Computed values

Calculations on Mg2AlB4O (R-3m) (spin-orbit: if heavy) with r²SCAN yield an electrical resistivity due to phonon scattering at 300 K in the direction of highest conductivity (r²SCAN plus any spin-orbit coupling correction) of 3.45 micro-ohm cm, a ρ_max/ρ_min over directions (r2SCAN, SOC-corrected where applicable) of 287.03, a phonon-limited electrical resistivity at 77 K from the Ziman formula of 0.10 micro-ohm cm, a relative increase in electron-phonon resistivity with temperature at 300 K in r²SCAN (spin-orbit correction included, if any) of 0.644 % per K, an electron Drude lifetime τ_D at T = 300 K from r2SCAN, with spin–orbit correction if any of 57.3 fs and a plasma frequency (r2SCAN, with any SOC correction) of 4.07 eV.
With r²SCAN, we obtain for WOs2Ir (Cmcm) a calculated density of 21.76 g/cm³, an energy relative to the most stable decomposition products of -21 meV/atom, a cohesive energy E_c of 8.05 eV/atom and a DOS at the Fermi level of 0.44 per eV per atom.
With HSE, we obtain for SnGeB6 (Imma) an E_form of 0.07 eV/atom.
Calculations on CsRb2TaTe4 (Pnma) with r²SCAN+rVV10 yield a volume per atom of 42.8 Å^3/atom.
With r²SCAN+rVV10, we obtain for TaSiAs (P4/nmm) a calculated electronic band gap of 0.00 eV.
Calculations on Zn3BeSi2O8 (R3) with r²SCAN yield a shear modulus of 46 GPa and a modulus of elasticity in tension of 125 GPa.
Calculations on Li2CoGa (I-4m2) with r²SCAN yield a bulk modulus B of 60 GPa.
Calculations on α-PbO2-type germanium(IV) oxide with HSE yield an ε_∞ of 3.93, a lowest zone-center optical phonon frequency of 200 1/cm and a highest zone-centre phonon wavenumber with the longitudinal-optical (LO) correction of 834 1/cm. When GeO2 (P42/mnm) is measured, the electronic permittivity is 4.1 (in the basal plane).
Calculations on Ag2CdGeTe4 (I-4) with r²SCAN+rVV10 yield a bulk modulus B of 46 GPa.
Calculations on the (001) CsIn3Sb2Te2 surface (I-4m2) with r²SCAN+rVV10 (remark: may be polar) yield a surface energy of 0.64 J m⁻².
With r²SCAN, we obtain for CdIn2SiP4 (I-42m) a shear modulus of 38 GPa and a modulus of elasticity in tension of 97 GPa.
With r²SCAN+rVV10, we obtain for SrThP2 (I41/amd) a calculated density of 5.84 g/cm³, an energy relative to the most stable decomposition products of 35 meV/atom and a cohesive energy E_c of 5.44 eV/atom.